First-principles data

When the (100) surface of GeSi2 (C2/m) (5.8 Å film, hydrogen-capped) is calculated with DFT-HSE06, the calculated smallest direct gap is 2.253 eV.
When the (11-20) surface of In3Al2As2Sb3 (R3m) (8.9 Å film) is calculated with DFT-PBE, the calculated smallest direct gap is 0.979 eV.
We ran HSE06@PBE on a (010) surface slab of InAl₂P₃ (~12 Å thick ({110} of the parent cubic lattice), outermost P replaced by As) and found that its calculated smallest direct gap is 2.405 eV.
We ran DFT-PBE on the (010) surface of Zn4SSeTe2 (Cm) (4.2 Å film) and found that its calculated smallest direct gap is 2.479 eV.
When the (11-20) surface of Si3C (P3m1) (3.4 Å film) is calculated with r²SCAN+D4, the calculated smallest direct gap is 0.271 eV.
Experiment gives bulk TiO2 (rutile, P42/mnm) a smallest direct gap of 3.2 eV. We ran PBE+U on the (100) face of rutile titania (P4₂/mnm) (slab thickness = 11.5 Å) and found that its calculated smallest direct gap is 2.515 eV.
In the lab, bulk SnS2 (CdI2 type, P-3m1) shows a smallest direct gap of 2.88 eV (single crystal, forbidden direct transitions, optical absorption). We ran PBE0@PBE on a two-dimensional crystal of 4H-tin(IV) sulfide (P6₃mc) (4 layers thick) and found that its calculated smallest direct gap is 3.033 eV.
When the (010) face of Ga₃AlP₂As₂ (Cm) (slab thickness = 6.0 Å) is calculated with PBEsol+D3, the calculated smallest direct gap is 0.489 eV.
In the lab, bulk ZnO (wurtzite, P63mc) shows a band gap of 3.35 eV (300 K, direct). We ran DFT (LDA) on the (10-10) surface of wurtzite ZnO (P63mc) (11.2 Å film) and found that its calculated smallest direct gap is 0.881 eV.
When Hf₂TiSnS₈ (Pm) is calculated with PBE+D3(BJ), the calculated smallest direct gap is 0.625 eV.
We ran DFT (LDA) on the (11-20) surface of Cd2SeTe (P3m1) (4.5 Å film) and found that its calculated smallest direct gap is 2.400 eV.
We ran HSE06@PBE on a two-dimensional crystal of silicon disulfide (P2₁/c) (2 layers thick) and found that its calculated smallest direct gap is 4.400 eV.
When a (001) surface slab of HZO (~8 Å thick ({101} of the parent tetragonal lattice), outermost O replaced by S) is calculated with DFT-PBEsol, the calculated smallest direct gap is 2.028 eV.
We ran HSE06@PBE on the (100) face of In₂AlN₃ (Cmc2₁) (slab thickness = 10.2 Å) and found that its calculated smallest direct gap is 1.929 eV.
As measured, bulk InTe (I4/mcm) has a band gap of 0.22 eV (polycrystal, optical absorption). We ran DFT-HSE06 on the (010) surface of InTe (C2/m) (8.9 Å film) and found that its calculated smallest direct gap is 1.202 eV.
We ran DFT-HSE06 on the (11-20) surface of CdHgSSe (R3m) (8.6 Å film) and found that its calculated smallest direct gap is 1.823 eV.
In experiments on bulk AlN (2H, P63mc), the band gap is 6.2 eV (direct). We ran PBE0@PBE on the (101̄0) face of wurtzite aluminum nitride (slab thickness = 10.8 Å) and found that its calculated smallest direct gap is 4.660 eV.
Experimentally, bulk GaAs (zincblende, F-43m) has a band gap of 1.43 eV. We ran HSE03 on the (110) face of zinc-blende gallium(III) arsenide (slab thickness = 4.0 Å) and found that its calculated smallest direct gap is 2.263 eV.
We ran HSE06@PBE on a two-dimensional crystal of Si₂CO₂ (I4̄m2) (2 layers thick) and found that its calculated smallest direct gap is 4.057 eV.
We ran HSE06@PBE on a (110) surface slab of indium(III) arsenide (ca. 9 Å thick, outermost arsenic exchanged for nitrogen) (remark: doubtful: the gap is so narrow that the bands may be crossed or inverted) and found that its calculated smallest direct gap is 0.024 eV.
We ran GLLB-SC on GeSi₂N₄ (P2₁/m) and found that its calculated smallest direct gap is 5.581 eV.
We ran HSE06@PBE on the (110) face of BSbO₄ (I4₁/amd) (slab thickness = 6.7 Å) and found that its calculated smallest direct gap is 3.291 eV.
Experiment gives bulk SiO2 (P42/mnm) an optical gap of 8.75 eV (single crystal, 290 K, optical absorption threshold). We ran DFT-PBE on the (110) surface of stishovite (SiO2) (P42/mnm) (14.8 Å film) and found that its calculated smallest direct gap is 3.896 eV.
We ran HSE03 on a (112̄0) surface slab of InAlP₂ (approx. thickness: 8 Å, orientation: {110} (parent cubic basis)) and found that its calculated smallest direct gap is 2.317 eV.